[WC] TiWO5 (Pmc2_1, orthorhombic): calculated band gap = 0.86 eV
[MACE-MPA-0 (machine-learned potential)] CuPt-ordered InGaAs2 (R3m), +2% biaxial strain in the (0001) plane: volume = 27.6 Å³/atom
[r²SCAN+D3(BJ)] Mo4Se3S5 (Cm): hole mass (harmonic mean over directions) = 0.806 m_e
[r2SCAN] GeC (P3m1), -1.5% biaxial strain in the (0001) plane (remark: without LO-TO splitting): highest zone-center phonon frequency = 804 cm-1
[r2SCAN] GeHfO4 (P6_3mc, hexagonal) (remark: doubtful): hole mass (harmonic mean over directions) = 2.954 m_e
[PET-MAD-S 1.6 (machine-learned potential)] rutile SnO2, +3% biaxial strain in the (001) plane, other dimensions held (remark: without LO-TO splitting): highest zone-center phonon frequency = 691 cm-1; vs lab value: unstrained SnO2 (rutile (cassiterite), P42/mnm): highest zone-centre phonon = 773 cm⁻¹ (Raman)
[PBEsol] Hf3Si3N8 (P-6, hexagonal): mean electron effective mass = 0.44 m_e
[MACE-MPA-0+D3(BJ) (machine-learned potential)] MnSe (Cmc21), +1% uniaxial strain along [010] (remark: doubtful): energy relative to the unstrained cell = 0.257 meV/atom, uniaxial stress, positive in tension = 0.325 GPa
[PBEsol] PtSb (P6_3/mmc, hexagonal), on the lattice of NiSb: mean distance to the nearest neighbour = 2.565 Å, mean distance from the Pt site to its 8 nearest neighbours = 2.578 Å
[PBE] TiZr3O8 (I4/mmm, tetragonal), on the lattice of HfZr3O8 (remark: doubtful): hole mass (harmonic mean over directions) = 0.707 m_e
[PBEsol] VSn2S3Se3 (P3m1): density of states within about 0.2 eV of the Fermi level = 0.249 states/eV per atom, spin polarisation near the Fermi level = 70.40 %, largest spin moment on one atom = 1.215 μB
[HSE06] Zn2SbAsO7 (C2/m, monoclinic), on the lattice of Zn2VAsO7: calculated smallest direct gap = 3.743 eV